{"formula": "Co2Pd", "sg": "I4/mmm", "xc": "PBEsol", "unit cell dimension a [Å]": 2.607, "c lattice constant [Å]": 10.51}
{"formula": "BaSr3Zn2", "sg": "C2/m", "xc": "HSE06", "calculated band-gap energy [eV]": 0.00}
{"formula": "CsCl-type TmAu", "xc": "PBEsol", "unit cell dimension a [Å]": 3.534, "D_calc [g/cc]": 13.77, "mean distance to the closest neighbouring atom [Å]": 3.061, "shortest interatomic contact [Å]": 3.061, "experiment": "a = 3.52 Å (diffraction)"}
{"formula": "iron monoboride (001)", "sg": "Pnma", "case": "slab thickness = 4.0 Å", "xc": "PBEsol", "mean distance to the closest neighbouring atom [Å]": 1.862, "film thickness t from the outermost nuclear positions [Å]": 2.856, "shortest interatomic contact [Å]": 1.678}
{"formula": "germanium monotelluride", "case": "free-standing 2D crystal", "xc": "PBEsol", "ionization potential (IP) [eV]": 4.38}
{"formula": "Cu8Si (100)", "sg": "I4/mmm", "case": "slab thickness = 3.8 Å", "xc": "PBEsol", "surface energy per unit area [J/m²]": 1.90}
{"formula": "Sr6AlInO2", "sg": "Fm-3m", "xc": "vdW-DF-cx", "bulk modulus B [GPa]": 43}
{"formula": "Ga4P2AsSb", "sg": "P222_1", "case": "N-on-P substitution (site 1 of 2), 1-in-8 replacement", "xc": "r2SCAN", "calculated HOMO-LUMO energy gap ΔEHL [eV]": 0.000}